| formula | symmetry | case | theory | remark | result | expt. |
|---|---|---|---|---|---|---|
| ordered HgS0.5Se0.5 | P3m1 | - | PBEsol | - | formation energy per atom -0.2 eV per atom | - |
| ordered AlP0.5As0.5 | P3m1 | -4.5% biaxial strain in the (11-20) plane | PBEsol | - | mean atomic volume 21 A^3/atom | - |
| Sr3HfTi2O9 | P4/mmm | -1% biaxial strain in the (100) plane | SevenNet-0 (machine-learned potential) | - | mean atomic volume 13 A^3/atom | - |
| MoZrN2 | C2/m | +0.8% biaxial strain in the (001) plane | PBEsol | - | mean atomic volume 11 A^3/atom | - |
| SbB3N4 | Imm2 | - | rVV10 | - | formation energy per atom -0.1 eV per atom | - |
| MnPt | P4/mmm | - | PET-OMat-S (machine-learned potential) | doubtful: it relaxed to a cell whose proportions differ from the given one's by over 8% | mean atomic volume 15 A^3/atom | volume = 13.79 Å³/atom (diffraction) |
| ordered In0.5Ga0.5AlO3 | R3 | - | SevenNet-0 (machine-learned potential) | - | lowest optical phonon frequency at Γ (imaginary shown as negative) 140.0 cm-1 | - |
| GaNi2Y6 | Immm | - | PBE | - | formation energy per atom -0.4 eV per atom | - |
| W2NbTiS4Se4 | P-6m2 | - | PBE+D3(BJ) | - | ρ_calc 6.896 g/cm^3; average nearest-neighbor distance ⟨d_NN⟩ 2.491 Å; lattice constant a 3.290 Å; c-axis length 24.47 Å; mean distance between the titanium site and the 6 closest atoms 2.424 Å | - |
| Al2In4P5Sb | Pm | -4.5% uniaxial strain along [001], other dimensions held | PBEsol | - | m_e* 0.14 m_e | - |
| PdIrMn6 | P-6m2 | - | PBEsol | - | DOS within ~0.2 eV of E_F 0.726 states/eV per atom | - |
| BN | - | 2D sheet | PBE | without LO-TO splitting | highest optical phonon frequency at Γ 1339 cm-1 | - |